intermetallic Au4Mg3In5 (P-43m) | DFT-HSE06 | atomic volume 22.8 Å3/atom
H4S3SeSr2 (Cm), -3% uniaxial strain along [001] | r2SCAN+D3(BJ) | atomic volume 22.2 Å3/atom
Sr2Ru4Si3Ge (Amm2) | DFT-PBEsol (remark: doubtful: it relaxed to a cell whose proportions differ from the given one's by over 8%) | atomic volume 18.0 Å3/atom
AlBP2 (P3m1) | DFT-PBEsol | atomic volume 15.8 Å3/atom
magnesium platinum silicide (Mg2Pt3Si) (R-3m) | DFT-PBEsol | atomic volume 15.9 Å3/atom
tungsten iron boride (W2FeB2) (Immm) | DFT-PBEsol | atomic volume 10.1 Å3/atom
BCu2GaSe3Te (P1) | DFT-PBEsol | atomic volume 20.1 Å3/atom
CdMgSSe (R3m) | PET-OMat-S+D3(BJ) (machine-learned potential) | atomic volume 25.4 Å3/atom
lithium oxide (Li3O) (P-31m) | HSEsol | atomic volume 14.3 Å3/atom
rubidium potassium lanthanum bromide (RbK2LaBr6) (R3) | DFT-HSE06 | atomic volume 42.7 Å3/atom
MgCd2HgTe4 (P-42m), at 2 GPa | HISS | atomic volume 33.0 Å3/atom
BaSF (C2/m) | DFT-r2SCAN | atomic volume 22.8 Å3/atom [experiment: volume 22.68 Å³/atom (293 K, diffraction)]
CN2TiW2 (P3m1) | DFT-PBEsol | atomic volume 10.0 Å3/atom
barium indium aluminum germanide (BaInAl2Ge) (Imm2) | HSEsol | atomic volume 24.1 Å3/atom
intermetallic Zn3Y2Mn (P4/mmm) | DFT-HSE06 (remark: doubtful) | atomic volume 20.6 Å3/atom
scandium palladium silicide (ScPdSi) (P-62m) | DFT-r2SCAN | atomic volume 16.3 Å3/atom
yttrium scandium boride (YScB4) (Pmmm), 1 + 1 superlattice | DFT-PBEsol | atomic volume 10.9 Å3/atom
Ag3Al2Au3GaY3 (Imm2) | PET-OMat-S (machine-learned potential) | atomic volume 19.8 Å3/atom
SSeSi (I2_12_12_1) | DFT-PBEsol | atomic volume 23.6 Å3/atom
silver indium bismuth chloride (Ag2InBiCl6) (R3) | DFT-r2SCAN | atomic volume 28.3 Å3/atom
Ga5N4Sb (I-4m2) | DFT-HSE06 | atomic volume 14.4 Å3/atom
calcium molybdenum oxide (Ca3MoO6) (C2/m) | DFT-PBEsol | atomic volume 12.9 Å3/atom
rubidium sodium sulfide (RbNaS) (P4/nmm) | PBEsol+D3(BJ) | atomic volume 25.5 Å3/atom [experiment: volume 27.78 Å³/atom (diffraction)]
Rb2Mg2PBi (P4mm) | DFT-r2SCAN | atomic volume 31.1 Å3/atom